DFT results

## NbMo3 (P2/m)
AM05 results
volume: 15.8 Å³/atom

## In3PAsSb (P3m1)
PET-MAD-S 1.6 (machine-learned potential) results
volume: 29.5 Å³/atom

## Li1 Rh2 Si2 (#127)
MACE-MPA-0 (machine-learned potential) results
volume: 13.6 Å³/atom

## ordered Al₀.₂₅In₀.₇₅Sb (#8)
DFT (r2SCAN) results
volume: 33.7 Å³/atom

## ice VIII (H₂O) (#141)
PBE+D3(BJ) results
volume: 6.2 Å³/atom
experiment: volume 6.20 Å³/atom (diffraction)

## B3 Co1 Ni2 (#12), at 1.5 GPa
DFT (LDA) results
volume: 7.5 Å³/atom

## ordered Hf₀.₅Ti₀.₅O₂ (#166)
MACE-MPA-0 (machine-learned potential) results
volume: 10.1 Å³/atom

## Cu3 Ir1 Ti4 (#123)
MACE-MPA-0 (machine-learned potential) results
volume: 14.6 Å³/atom

## C14 ScFe₂, (0001) biaxial strain, ε = +2%
DFT (PBEsol) results
volume: 13.8 Å³/atom
experiment: unstrained ScFe2 (Fd-3m): volume 14.53 Å³/atom (diffraction)

## O6 Pb1 Sr2 Zr1 (#12)
DFT (PBE) results
volume: 14.6 Å³/atom

## CuRh2O4 (Fd-3m), at 9 GPa
MACE-MPA-0 (machine-learned potential) results
volume: 10.8 Å³/atom
experiment: CuRh2O4 (I41/amd) at ambient pressure: volume 10.76 Å³/atom (295 K, diffraction)

## K6 Se4 Zn1 (#186), at 1 GPa
DFT (r2SCAN) results
volume: 31.0 Å³/atom

## Co2PtNi (C2/m), +3.6% biaxial strain in the (001) plane
DFT (PBEsol) results
volume: 12.1 Å³/atom

## Mg1 Na1 Sb1 (#129)
DFT (PBE) results
volume: 27.8 Å³/atom
experiment: volume 27.57 Å³/atom (diffraction)

## rock-salt HfN, (001) biaxial strain, ε = -3%
DFT (r2SCAN) results
volume: 10.9 Å³/atom
experiment: unstrained HfN (Fm-3m): volume 11.53 Å³/atom (diffraction)

## Ga1 Th1 (#221)
DFT (PBEsol) results
volume: 24.3 Å³/atom
experiment: Ga1 Th1 (Pnma): volume 25.58 Å³/atom (diffraction)

## ScAgGe (P-62m)
DFT (LDA) results
volume: 17.3 Å³/atom

## Ge2 Sn1 Te3 (#71)
vdW-DF-cx results
volume: 28.6 Å³/atom

## RbCuTe (P4/nmm), +0.5% biaxial strain in the (001) plane
DFT (PBE) results
volume: 30.4 Å³/atom

## Mg2 O4 Si1 (#164), starting from the P-3m1 structure
rigid-ion Morse (force field) results
volume: 10.8 Å³/atom
experiment: Mg2 O4 Si1 (Pnma): volume 10.37 Å³/atom (295 K, diffraction)

## K1 La1 O6 Ru2 (#38), (001) biaxial strain, ε = +2.4%
DFT (PBEsol) results
volume: 12.3 Å³/atom

## Na2CoFeF7 (Imma)
PBE+U results
volume: 13.3 Å³/atom
experiment: Na2CoFeF7 (C2/c): volume 12.75 Å³/atom (293 K, diffraction)

## ordered Mg₀.₅Zn₀.₅GeO₃ (#146)
DFT (LDA) results
volume: 9.6 Å³/atom

## 19H-SiC (P3m1), +1% biaxial strain in the (10-10) plane
Tersoff (force field) results
volume: 10.3 Å³/atom
experiment: unstrained SiC (P3m1): volume 10.34 Å³/atom (diffraction)